DFT results

Lu₂HfO₅ (C2/c, monoclinic) / GGA-PBEsol / static dielectric constant: 18
MgS (P42/mnm) / LDA / static dielectric constant: 6 [measured: MgS (rock salt, Fm-3m): static permittivity 11]
Ge₂Al₃GaO₈ (P1, triclinic) / r²SCAN / static dielectric constant: 8
SrAlInSnO₆ (R3, rhombohedral), biaxially strained by +2% in the (11-20) plane / GGA-PBEsol / static dielectric constant: 10
CsKH2O2 (P1) / GGA-PBEsol (remark: doubtful: it relaxed to a cell whose proportions differ from the given one's by over 8%) / static dielectric constant: 9
Na2SiGeH6 (Pm) / r²SCAN / static dielectric constant: 9
LuSeH (P-6m2, hexagonal) / r²SCAN / static dielectric constant: 14
Cs2YSbTe4 (P2/m) / GGA-PBEsol / static dielectric constant: 23
Na4AuBr2Cl (P2/m) / r²SCAN+D4 / static dielectric constant: 7
BiSbO₄ (P1, triclinic) / r²SCAN / static dielectric constant: 23 [measured: BiSbO4 (C2/c): static permittivity 19.3 (powder, microwave dielectric measurement)]
orthorhombic ZnSiN₂ (Pna2₁, orthorhombic), biaxially strained by +1% in the (001) plane / GGA-PBEsol / static dielectric constant: 10
LiZrRhPb (F-43m, cubic) / BLYP / static dielectric constant: 37
grossite (CaAl₄O₇) / r²SCAN / static dielectric constant: 9 [measured: static permittivity 8.45 (powder, microwave dielectric measurement)]
Al₂TeSe₄ (I4/m, tetragonal) / GGA-PBEsol / static dielectric constant: 17
CsF₃ (R-3m, rhombohedral) / GGA-PBEsol / static dielectric constant: 7
Mg₃SeS₂ (Cmcm, orthorhombic) / GGA-PBEsol / static dielectric constant: 15
AcZn₂VN₄ (I-42m, tetragonal), -2% uniaxial strain parallel to [001] / GGA-PBEsol / static dielectric constant: 23
Ba₂GaTaO₆ (Fm-3m, cubic), constrained to the Ba₂InTaO₆ lattice / r²SCAN (remark: doubtful: two programs disagree under PBEsol) / static dielectric constant: 459
K₂Ba₂BiSb (P-4m2, tetragonal), biaxially strained by -2.25% in the (100) plane / r²SCAN+D3(BJ)-ATM / static dielectric constant: 9
Sc₄GeO₈ (C2/m, monoclinic), constrained to the Ga₄GeO₈ lattice / r²SCAN / static dielectric constant: 14
Sr₂BaPbS₄ (P2/m, monoclinic) / GGA-PBEsol / static dielectric constant: 24
ZnGeO₃ (Amm2, orthorhombic), +0.8% uniaxial strain parallel to [010] / GGA-PBEsol / static dielectric constant: 7
Ga₄AlP₃As₂ (R3m, rhombohedral), biaxially strained by -1.5% in the (10-10) plane / GGA-PBEsol (remark: doubtful) / static dielectric constant: 13
K2AgRhF6 (Fm-3m) / r²SCAN / static dielectric constant: 14